Computed values

formula  space group  system  lab value  functional  remark  result
lanthanum cobalt boride (LaCo2B2)  I4/mmm, tetragonal  -3% biaxial strain in the (001) plane, other dimensions held  unstrained LaCo2B2 (I4/mmm): resistivity 70 μΩ cm (polycrystal, 300 K, DC four-probe)  r2SCAN meta-GGA  -  phonon-limited resistivity at 300 K 19 μΩ cm
Ba2AgP  R3m  -  -  DFT (PBEsol)  doubtful  static permittivity 17
gold silver silicide (Au5AgSi)  P4/mmm, tetragonal  -  -  r2SCAN+rVV10  doubtful: it includes the strain energy of another functional's geometry  energy of formation 0.0 eV/atom
infinite-layer SrCuO2  P4/mmm, tetragonal  -0.8% biaxial strain in the (001) plane  unstrained SrCuO2 (Cmcm): highest zone-centre phonon 580 cm⁻¹ (single crystal, polarized far-infrared reflectivity fit)  DFT-LDA  without LO-TO splitting  top optical phonon 577 cm-1
SrLi2SiTe4  I222, orthorhombic  -  -  PET-OMat-S (machine-learned potential)  -  shear modulus (Hill average) 11.38 GPa; Young's modulus (Hill average) 29.94 GPa; Poisson's ratio (Hill average) 0.315; longitudinal speed of sound in a polycrystal 3.117 km/s; transverse speed of sound in a polycrystal 1.619 km/s; elastic Debye temperature 172.5 K
CsLiH2  R3m  -  -  PBEsol+D4  -  energy of formation -0.1 eV/atom
manganese zinc selenide (MnZn3Se4)  P-42m, tetragonal  -  -  DFT (PBEsol)  -  energy of formation -0.6 eV/atom
SnGeSi  P-3m1, trigonal  -  -  HSE06 hybrid DFT  -  volume 26 Å³/atom
intermetallic MnFe2Co3  P4/mmm, tetragonal  -  -  DFT (PBEsol)  without LO-TO splitting  top optical phonon 304 cm-1
Hf3TiN4  Pmmm  -  -  HSE06 hybrid DFT  -  density of states within about 0.2 eV of the Fermi level 0.270 states/eV per atom
Cd3Ga3Sb3Se2S  Cm, monoclinic  -  -  MACE-MPA-0 (machine-learned potential)  -  energy of formation -0.4 eV/atom
Sc3VO4Br4  Fmm2, orthorhombic  -  -  HISS  -  largest spin moment on one atom 1.678 μB
Ta3AsP2  P-6m2, hexagonal  -  -  DFT-LDA  -  volume 16 Å³/atom
copper aluminum gallium oxide (CuAl4GaO8)  R3m, rhombohedral  -  -  DFT-LDA  -  volume 9 Å³/atom
intermetallic HfAl2Mn3  P4/mmm, tetragonal  -  -  rMS-RPBEl  -  net moment 1.4 μB/atom
scandium cobalt nickel boride (Sc2Co5NiB4)  Cmmm, orthorhombic  -  -  r2SCAN+rVV10  doubtful: the cell and its end members may not have kept one structure  energy of mixing from ScCo3B2 and ScNi3B2 in the P6/mmm structure -9.753 meV/atom
Lu2VAsO8  I-4m2, tetragonal  -  -  DFT (PBEsol)  -  static permittivity 11
cadmium aluminum selenide  P-42m, tetragonal  -  CdAl2Se4 (I-4): band gap 3.08 eV (13 K, optical energy gap)  HSE06 hybrid DFT  -  theoretical band gap 2.6 eV
orthorhombic SiS2  Ibam  -1.5% uniaxial strain along [100]  -  HSE06+D3  -  lowest optical phonon at the zone centre (negative if imaginary) 68.13 cm⁻¹
Au2Ge2BiSb  Pm  -  -  DFT (PBEsol)  -  lowest optical phonon at the zone centre (negative if imaginary) 38.77 cm⁻¹
intermetallic W2Co6Al3Cu  I4mm, tetragonal  -  -  EAM (force field)  -  volume 13 Å³/atom
intermetallic PdAgCu  P3m1, trigonal  -  -  SevenNet-l3i5 (machine-learned potential)  -  lowest optical phonon at the zone centre (negative if imaginary) 64.84 cm⁻¹
rock-salt scandium nitride  -  -  smallest direct gap 2.1 eV (rock-salt)  LAK  -  theoretical smallest direct gap 1.549 eV
Sc2NO  C2/m  -  -  HSE06 hybrid DFT  -  volume 11 Å³/atom
Zn4SeS2Te  I-4, tetragonal  +2% biaxial strain in the (100) plane  -  DFT (PBEsol)  -  static permittivity 11
InGa6P5As2  R3m, rhombohedral  -  -  DFT (PBEsol)  -  theoretical band gap 0.4 eV
strontium copper oxide (Sr2CuO4)  I4/mmm, tetragonal  -  -  AM05  -  density of states within about 0.2 eV of the Fermi level 0.656 states/eV per atom
ZrTiSe2Te2  P3m1, trigonal  -  -  r2SCAN+D3(BJ)  -  density of states within about 0.2 eV of the Fermi level 0.296 states/eV per atom
intermetallic Ta2Ru3In  P4/mmm, tetragonal  -  -  DFT (PBEsol)  -  bulk modulus 230 GPa
bismuth oxyfluoride  P63mc, hexagonal  -  BiOF (P4/nmm): band gap 3.4 eV  DD-PBE0  -  theoretical smallest direct gap 4.682 eV
Al7P2As2Sb3  I-4m2  -  -  DFT (PBEsol)  doubtful  static permittivity 12
ScPSe3  P21/m, monoclinic  -  -  HSE06 hybrid DFT  -  theoretical smallest direct gap 0.834 eV